First-principles data

Compound, Symmetry, Case, Functional, Remark, Result, experiment
cooperite (PtS), -, "ε_[100] = -1.5%, uniaxial", CHGNet 0.3.0 (machine-learned potential), -, volume 19.1 A^3/atom, unstrained PtS (P42/mmc): volume = 18.36 Å³/atom (diffraction)
CGeSi₂, Fmm2, "ε_[001] = -2.4%, uniaxial", PBEsol, -, volume 16.1 A^3/atom, -
RhPdAg4, Pmmm, -, PBEsol, -, volume 15.7 A^3/atom, -
Ba2CdWO6, I4/m, at 6 GPa, PBEsol, without LO-TO splitting, maximum zone-center phonon frequency (no LO-TO splitting) 848 cm^-1, "Ba2CdWO6 (Fm-3m) at ambient pressure: highest zone-centre phonon = 845 cm⁻¹ (powder, Raman)"
Pd₂V, Immm, "uniaxial [001] strain of -2.4%, laterally clamped", r2SCAN, -, "DOS within ~0.2 eV of EF 0.803 states/eV per atom; mean magnitude of the group velocity on the Fermi surface 4.149 10⁵ m/s; E_strain 8.851 meV per atom; σ (uniaxial, tension positive) -8.790 GPa", -
Ag₂GeHgTe₄, I-4, -, HSE06, -, E_form -0.20 eV per atom, -
NbPt, P4/mmm, -, BEEF-vdW, -, computed band-gap energy 0.00 eV, "NbPt (phase not stated): band gap = 0 eV (a metal, no gap)"
LaO₆Y₃, R3, -, r2SCAN, -, unit cell dimension a 5.894 Å; cell length c 15.16 Å; density 5.479 g/cm3; average nearest-neighbor distance 2.252 Å, -